We ran DFT-PBEsol on CsS₃YZn in Cmcm and found that its compression modulus is 31 GPa. When Al₂P₄SnZn in I4̄ (temperature: 300) is calculated with Boltzmann equation in r2SCAN+rVV10, the direction-averaged lattice thermal conductivity κ_L at 300 K from dispersion-corrected r2SCAN is 30.8 W/m-K, the r2SCAN BTE phonon thermal conductivity κ_ph in the direction of poorest heat conduction at 300 K is 30.80 W/m-K, the lattice thermal conductivity anisotropy ratio κ_max/κ_min at 300 K (BTE, r2SCAN) is 1.00, the average phonon linewidth-to-frequency ratio at 300 K from the Boltzmann transport equation with r2SCAN is 0.61 % and the coherence fraction κ_C/(κ_P + κ_C) at 300 K from r2SCAN BTE calculations is 0.24 %. When CdK₂SiTe₄ in I4̄2m is calculated with r2SCANh, the low-frequency dielectric constant is 9.2. We ran r2SCAN+rVV10 on GeS₂ in Pmc2₁ and found that its energy above the convex hull of competing phases is 30 meV/atom. When CF₂Y₂ in P3̄m1 is calculated with DFT-r2SCAN, the r2SCAN high-frequency relative permittivity is 6.11. We ran DD-r2SCANH with spin-orbit coupling on HfMgO₈Sb₂ in Cmmm and found that its bandgap difference (lowest direct − fundamental, DD-r2SCANH) is 0.00 eV. We ran r2SCAN+U on Al₂BiMo₂O₁₂Sm in P2₁ (remark: 4f moments left out) and found that its net spin moment is 0.00 μB per atom. When Mn2TiO6 in P42/mnm is calculated with r2SCAN+U, the G is 123 GPa and the Young modulus is 314 GPa. We ran DD-r2SCANH with spin-orbit coupling on BO₄Ta in I4₁/amd and found that its calculated band gap is 5.96 eV. Experiment gives AgCrP2S6 (P2/c) a highest zone-centre phonon of 654.3 cm⁻¹ (300 K, Raman scattering). We ran harmonic phonons (r2SCAN+rVV10, with PBEsol+U's Born charges) on AgCrP₂S₆ in P3̄1c and found that its r2SCAN-calculated lowest optical vibrational frequency at Γ (minus sign for imaginary modes) is 23 cm-1, its highest Γ-point phonon frequency without LO-TO splitting (r2SCAN) is 572 cm-1, its r2SCAN frequency of the softest cell-doubling mode (imaginary shown as negative) is 16 cm-1, its most negative vibrational frequency with the r2SCAN meta-GGA (0 if all frequencies are real) is 0 cm-1, its highest phonon frequency calculated with r2SCAN is 586 cm-1 and its average phonon frequency (r2SCAN) is 261 cm-1. When CdS₂Sb₂Se₂ in R3̄m (gap: own, wavelength: 365, period: 100, width: 30, height: 150) is calculated with Meep, on r2SCAN+D4, the wire-grid polarizer extinction ratio at 365 nm is 48.1 dB and the transmission of the wire grid at 365 nm is 60 %. When GaMg₂SbTe₂ in P3m1 is calculated with r2SCAN+rVV10, the compression modulus is 43 GPa. When Rb2HgZn2GeTe6 in C2/c (temperature: 300) is calculated with Boltzmann equation in r2SCAN+rVV10, the average lattice thermal conductivity at 300 K from the Boltzmann transport equation with r2SCAN is 0.29 W/m-K, the r2SCAN BTE phonon thermal conductivity κ_ph in the direction of poorest heat conduction at 300 K is 0.21 W/m-K, the lattice thermal conductivity anisotropy ratio κ_max/κ_min at 300 K (BTE, r2SCAN) is 1.57, the mode-averaged phonon linewidth normalized by frequency at 300 K in r2SCAN with van der Waals corrections is 5.4 % and the coherence fraction κ_C/(κ_P + κ_C) at 300 K in vdW-corrected r2SCAN is 53 %. We ran DFT-PBEsol on YTh2H6 in Immm and found that its net spin moment is 0.00 μB per atom. When NiTeO3 in Pnma is calculated with r2SCAN+U, the density ρ is 6.63 g/cm3. When Al₂As₄CaGa₂ in P3̄m1 is calculated with DFT-r2SCAN, the calculated band gap is 0.38 eV.